DFT results

Sr2MgAg2 (C2/m); r²SCAN; interband ε_2 at 0.5 eV 96; interband ε_2 at 0.75 eV 52; interband ε_2 at 1 eV 31; interband ε_2 at 1.25 eV 21; interband ε_2 at 1.5 eV 15; interband ε_2 at 2 eV 7.7
Rb4KHg3F12 (Im-3m); r²SCAN; V/N 19.2 A^3/atom
Ir4InB4 (P42/n); r²SCAN; average Bader volume of Ir 17.6 Å³; average Bader volume of In 17.7 Å³; average Bader volume of B 7.1 Å³
CaLa2Pt9 (R-3m); r²SCAN; heat of formation -0.92 eV per atom
Cu2SnS3 (Fdd2); r²SCAN; DOS-weighted average of E − E_F over occupied S 3p states -4.54 eV
MnF4 (Pnma); r²SCAN+U+rVV10; E_above_hull 38 meV per atom; density 3.36 g/cm³
monoclinic ilvaite CaFe3Si2O8(OH); r²SCAN+U; V/N 10.5 A^3/atom; vs experimental value: volume = 10.42 Å³/atom (138 K, diffraction)
La2FeRhSi2 (P-4m2); r²SCAN; V_zz at the La nucleus 1.28 ×10²¹ V/m²; asymmetry parameter of the electric field gradient at La 0.95; La NQCC (absolute value) 6.36 MHz; highest NQR transition frequency for La 1.23 MHz; V_zz at the Fe nucleus 2.97 ×10²¹ V/m²; asymmetry parameter of the electric field gradient at Fe 0.00
RbFePaO5 (C2/c); r²SCAN+U; V_zz at the Rb nucleus -7.79 ×10²¹ V/m²; asymmetry parameter of the electric field gradient at Rb 0.99; Rb NQCC (absolute value) 25.1 MHz; highest NQR transition frequency for Rb 14.5 MHz; V_zz at the Fe nucleus 3.56 ×10²¹ V/m²; asymmetry parameter of the electric field gradient at Fe 0.11
Ca3RuN3 (P63/m); r²SCAN; ρλ along the worst axis 358 ×10⁻¹⁶ Ω m²
Cs2Pa3ReO12 (R-3m); r²SCAN; 5d orbital population per Re atom (occupied states) 3.7; VBM-referenced center of mass of the occupied Re 5d partial DOS -5.02 eV; 2p orbital population per O atom (occupied states) 4.7; VBM-referenced center of mass of the occupied O 2p partial DOS -2.02 eV
Zr2IrGa3 (Cm); r²SCAN; shear modulus 58.8 GPa; Young's modulus 155 GPa; Poisson ratio 0.32; density 9.30 g/cm³; bulk modulus 140 GPa; universal anisotropy index A^U 0.29
Ti6MoAl3 (P21/m); r²SCAN; average Bader volume of Ti 12.9 Å³; average Bader volume of Mo 24.2 Å³; average Bader volume of Al 20.7 Å³
NbPd6Al (P4/mmm); r²SCAN; elastic constant C11 285 GPa; elastic constant C12 156 GPa; elastic constant C13 157 GPa; elastic constant C33 276 GPa; elastic constant C44 110 GPa; elastic constant C66 113 GPa
Ba2Cu2Ga (R-3m); r²SCAN+rVV10; plasma frequency ω_p 3.79 eV; rms Fermi velocity ⟨v_F²⟩^(1/2) 5.43 ×10⁵ m/s; λ × ρ_0 20.8 ×10⁻¹⁶ Ω m²; ħω_p,min 2.33 eV; ħω_p (max) 4.33 eV; product of bulk resistivity and mean free path (ρ_0λ) along the optimal axis 16.9 ×10⁻¹⁶ Ω m²
Ba3MgAg (Cmcm); r²SCAN; 5p orbital population per Ba atom (occupied states) 6.0; DOS-weighted average of E − E_F over occupied Ba 5p states -14.47 eV; 4d orbital population per Ag atom (occupied states) 9.9; DOS-weighted average of E − E_F over occupied Ag 4d states -4.48 eV
Ta4WCr (P4/mmm); r²SCAN; heat of formation 0.00 eV per atom
β-ReCl4; r²SCAN+rVV10; Curie–Weiss temperature -244 K; vs experimental value: ReCl4 (phase not stated): Curie-Weiss temperature = -108 K (fit over 220-300 K, magnetic susceptibility)
AgIn6Bi2 (P21/c); r²SCAN+rVV10; DOS at E_F with SOC 0.46 per eV per atom
Zn2(O2)F4 (Cm); r²SCAN+rVV10; effective hole mass for density of states calculations 12 mₑ; N_v at room temperature 1.1e+21 cm⁻³; VB1–VB2 splitting in the spin channel of the VBM 0.18 eV
LiAgNiF4 (Imma); r²SCAN+U; net magnetic moment μ 0.00 μB per atom
Mg2Pd5Si (Pbam); r²SCAN; shortest Pd–Si distance 2.48 angstrom; shortest Mg–Pd distance 2.65 angstrom
GdCu4Au (F-43m); r²SCAN; saturation magnetic polarisation J_s 0.95 T; spin polarisation P(E_F) -29 %
RbYCuBr6 (P1); r²SCAN+rVV10; calculated E_gap 0.92 eV